First-principles data

Task: estimate the DFT-PBEsol result for cubic ordered CdTe0.75Se0.25 (space group P-43m, no. 215).
Answer: volume per atom 32.7 Å³/atom

Q: What does DFT-PBEsol give for B20 PtAl (space group P213, no. 198) (-1.6% biaxial strain in the (111) plane)?
A: The volume per atom is 14.2 Å³/atom.

Q: What does rSCAN give for Zr2WRh (space group P4/mmm)?
A: The volume per atom is 18.1 Å³/atom.

Q: What does B3LYP+SOC give for monoclinic ordered Ge0.625Si0.375 (space group Cm, no. 8) (-1% biaxial strain in the (010) plane)?
A: The volume per atom is 22.2 Å³/atom.

Task: estimate the r²SCAN+D3(BJ) result for Hf2ZrSe2Te4 (space group P3m1) (+1.6% uniaxial strain along [11-20]).
Answer: volume per atom 29.3 Å³/atom

Task: estimate the DFT (r2SCAN) result for NiCu2Ag2 (space group Cm).
Answer: volume per atom 13.5 Å³/atom

Q: What does DFT (r2SCAN) give for trigonal Ba3SrNb2O9 (barium strontium niobium oxide) (space group P-3m1, no. 164) (-1.5% biaxial strain in the (10-10) plane)?
A: The volume per atom is 15.4 Å³/atom.
When unstrained Ba3SrNb2O9 (P63/mmc) is measured, the volume is 16.33 Å³/atom (diffraction).

Q: What does optB86b-vdW give for monoclinic K2Ag2ThS4 (potassium silver thorium sulfide) (space group C2/m, no. 12)?
A: The volume per atom is 24.6 Å³/atom.